Computed values

| compound | space group | system | method | remark | result | experiment |
|---|---|---|---|---|---|---|
| beta-InSe | P63/mmc | at 0.5 GPa | PBE+D3(BJ) | without LO-TO splitting | ω_max(Γ) 228 cm^-1 | InSe (P63/mmc) at ambient pressure: highest zone-centre phonon = 227 cm⁻¹ (micro-Raman at room temperature) |
| ZrHf₃CN₃ | Pm | - | PBEsol | - | DOS within ~0.2 eV of E_F 0.265 states/eV per atom | - |
| FeCo3 | C2/m | - | PBE | - | E_form 0.0 eV atom⁻¹ | - |
| Si₃CGe₂ | Cm | - | PBEsol | - | unit-cell parameter a 15.86 Å; length of lattice vector b 3.623 Å; cell parameter along the c axis 7.361 Å; density ρ 3.908 g/cm³; mean distance to the closest neighbouring atom 2.110 Å; angle β between the conventional lattice vectors a and c 103.9 deg | - |
| Pb₂LiCsCl₆ | P4/mmm | - | LAK | - | harmonic average of the effective mass of holes over crystal directions 0.198 mₑ | - |
| PbAl2ZrO6 | R32 | - | PBE | - | harmonic average of the effective mass of holes over crystal directions 1.259 mₑ | - |
| InCl | - | two-dimensional (2D) nanosheet | PW91 | - | calculated smallest valence-to-conduction band gap at the same k-point 2.787 eV | - |
| NiAs-type MoN | P6₃/mmc | - | PBE | - | DOS within ~0.2 eV of E_F 0.465 states/eV per atom | - |
| Pb₇S₅Te₂ | C2/m | ε_[010] = +1.5%, uniaxial | HSE06@PBE | doubtful: the step to a band edge, which was taken from another method's bands, may not hold here | calculated energy band gap 0.6 eV | - |
| BiSbSe₂Te | - | two-dimensional (2D) nanosheet, biaxially strained in plane by -2% | PBE0@PBE | - | E_vac − E_VBM 6.1 eV | - |
| Pb₂CaBaO₆ | P4/mmm | - | PBEsol | - | E_form -1.7 eV atom⁻¹ | - |
| Hf2TiMoSi4 | Pmmm | - | SCAN | doubtful: it includes the strain energy of another functional's geometry | E_form -0.3 eV atom⁻¹ | - |
| InAgCs₂Cl₆ | P4/mmm | at the lattice parameters of Cs₂AgGaCl₆ | PBEsol | - | mean distance to the closest neighbouring atom 2.694 Å; mean bond length between the In site and its 6 nearest neighbours 2.506 Å | - |
| YZn5 | P6/mmm | - | AM05 | - | DOS within ~0.2 eV of E_F 0.312 states/eV per atom | - |
| Ru3HgC | Pm-3m | - | PBE | - | spin polarization ratio near the Fermi energy -26.89 %; Hill shear modulus 105.3 GPa; E_Hill 274.2 GPa; C11 433.4 GPa; C12 129.8 GPa; C44 82.12 GPa | - |
| 1T-SnS₂ | - | under biaxial strain of -2.4% in the (0001) plane | LDA | - | atomic volume 21 Å³/atom | - |